{"formula": "NiPt", "sg": "P2/m", "xc": "r²SCAN+rVV10", "net magnetic moment [μB per atom]": 0.6, "measured": "Ni0.5Pt0.5 (alloy, Fm-3m): saturation moment per atom 0.22 μB (average moment per atom)"}
{"formula": "MnFeCo₃PtNi₂", "sg": "P2/m", "xc": "AM05+SOC", "net magnetic moment [μB per atom]": 1.6}
{"formula": "CoNi₂", "case": "thin (0001)-oriented layer, roughly 12 Å in thickness, a {111} face of the cubic parent, outermost nickel substituted with iron", "xc": "MVS", "net magnetic moment [μB per atom]": 1.8}
{"formula": "Ti₅Co₄Cu", "sg": "P4/mmm", "case": "(110) face, 8.3 Å slab", "xc": "DFT (LDA)", "net magnetic moment [μB per atom]": 0.0}